DFT results

When LaSn [Pm-3m, no. 221] is calculated with HSE, the cell volume per atom is 31.1 Å³/atom. When ordered FeCoSi0.25Ge0.75 [Cm, no. 8] is calculated with GGA-PBEsol, the formation energy from the elements is -0.24 eV per atom. We ran GGA-PBEsol on calcium thioaluminate [I422, no. 97] (+1.6% uniaxial strain along [100], other dimensions held) and found that its static ε_r is 13.0. We ran DFT-LDA on CaH2Te2 [P-3m1, no. 164] and found that its C13 is 10.25 GPa, its C33 is 22.58 GPa, its C44 is 10.55 GPa and its Poisson's ratio (Hill) is 0.373. We ran optB86b-vdW on TaSe2 [Fmm2] and found that its average DOS within approximately ±0.2 eV of the Fermi level is 0.817 states/eV per atom and its average Fermi velocity is 2.615 10⁵ m/s. We ran GGA-PBEsol on Zr2GaB [R-3m] and found that its Debye characteristic temperature from elastic data is 395.3 K. We ran BEEF-vdW on V3Mo2Cr4 [P-3m1, no. 164] (at 15 GPa) and found that its theoretical E_g is 0.00 eV. When PtSnSe3 [C2/m] (+3.6% shear strain between [100] and [010]) is calculated with r2SCAN+rVV10, the mean distance to the closest neighbouring atom is 2.486 Å, the shortest bond length from Se to its first coordination sphere is 2.459 Å and the longest center-to-vertex distance in the Se coordination polyhedron is 2.585 Å. We ran PET-OMat-S (machine-learned potential) on CaPt4Ag [F-43m, no. 216] and found that its cell volume per atom is 18.3 Å³/atom. We ran HSE on NiAgCu6 [Pmm2] (+1% biaxial strain in the (010) plane) and found that its average DOS within approximately ±0.2 eV of the Fermi level is 0.282 states/eV per atom, its ΔE vs. the undeformed cell is 2.071 meV atom⁻¹ and its mean biaxial stress (tension positive) is 2.385 GPa. We ran r2SCAN+D3(BJ) on ordered Ti0.8Zr0.2Se2 [P-3m1, no. 164] (+1.5% shear strain between [1-100] and [11-20]) and found that its average DOS within approximately ±0.4 eV of the Fermi level is 0.280 states/eV per atom, its ΔE vs. the undeformed cell is 0.692 meV atom⁻¹ and its shear stress is 0.675 GPa. We ran r²SCAN on Nb7Ni [R-3m] and found that its cell volume per atom is 17.1 Å³/atom. When CH3F2NOS [P-1, no. 2] (at 0.5 GPa) is calculated with r2SCAN+D3(BJ), the CBM effective mass is 1.07 m_e. We ran r²SCAN on TaIr [Pnma, no. 62] and found that its average DOS within approximately ±0.2 eV of the Fermi level is 0.409 states/eV per atom. We ran HSE on ordered In0.75Al0.25As0.5Sb0.5 [P3m1, no. 156] (remark: doubtful: it includes the strain energy of another functional's geometry) and found that its formation energy from the elements is -0.28 eV per atom. When ZrTiNi2Si2 [P-4m2] (on the lattice of ZrTiPt2Si2) is calculated with N12 (remark: doubtful), the CBM effective mass is 0.70 m_e. When CaTiAs2O8 [C2/m, no. 12] is calculated with r²SCAN, the theoretical E_g^dir is 2.483 eV. We ran r²SCAN on AgIn3As2Te2 [P-4m2, no. 115] (+0.75% shear strain between [001] and [100]) and found that its mean distance to the closest neighbouring atom is 2.702 Å, its shortest bond length from Te to its first coordination sphere is 2.769 Å and its longest center-to-vertex distance in the Te coordination polyhedron is 2.815 Å. We ran GGA-PBEsol on NbRuCoPt [Pmmm, no. 47] and found that its cell volume per atom is 13.7 Å³/atom. We ran HSE on MgZnLa2In2 [Immm] and found that its cell volume per atom is 27.9 Å³/atom. We ran MACE-MPA-0 (machine-learned potential) on ordered AlP0.125As0.375Sb0.5 [C2, no. 5] and found that its formation energy from the elements is -0.32 eV per atom. We ran DFT-LDA on ScCrW4 [Cm, no. 8] (at 6 GPa) and found that its average DOS within approximately ±0.2 eV of the Fermi level is 0.705 states/eV per atom. We ran DFT-LDA on Cr2FeGaN [P4/mmm, no. 123] and found that its lowest Γ-point phonon frequency excluding acoustic modes (imaginary reported as negative) is 68.57 cm^-1. When LiScNiSi [F-43m, no. 216] is calculated with HSE, the theoretical E_g is 0.94 eV. When LaSc3As4S4 [Pm, no. 6] is calculated with DFT-LDA, the theoretical E_g is 0.00 eV. When Al5N3As2 [C2, no. 5] is calculated with r²SCAN, the transverse elastic wave velocity in the polycrystal is 4.506 km s⁻¹ and the Debye characteristic temperature from elastic data is 614.6 K. When elpasolite Cs2KCrF6 is calculated with HSEsol, the Poisson's ratio (Hill) is 0.287, the polycrystalline longitudinal elastic wave velocity v_l is 3.911 km s⁻¹, the transverse elastic wave velocity in the polycrystal is 2.138 km s⁻¹ and the Debye characteristic temperature from elastic data is 272.3 K. When LaZnAl2Ga [I4mm] is calculated with GGA-PBEsol, the average DOS within approximately ±0.2 eV of the Fermi level is 0.328 states/eV per atom. When TcAgF6 [R-3] is calculated with DFT-LDA (remark: doubtful: the average over energy may be far from the value at the Fermi level itself, and can even change the other way), the average DOS within approximately ±0.2 eV of the Fermi level is 1.661 states/eV per atom. Measurements on Mg2FeH6 (Fm-3m) find a volume of 7.38 Å³/atom (diffraction). When magnesium iron hydride [Fm-3m, no. 225] is calculated with MACE-MPA-0 (machine-learned potential), the cell volume per atom is 7.2 Å³/atom. When BaTa2S6 [C2/m, no. 12] (+2% biaxial strain in the (100) plane) is calculated with GGA-PBEsol, the harmonic average of the effective mass of holes over crystal directions is 0.490 m_e, the ΔE vs. the undeformed cell is 4.094 meV atom⁻¹ and the mean biaxial stress (tension positive) is 1.354 GPa. We ran r²SCAN on Ru6CoCu [Pm-3] and found that its formation energy from the elements is 0.42 eV per atom.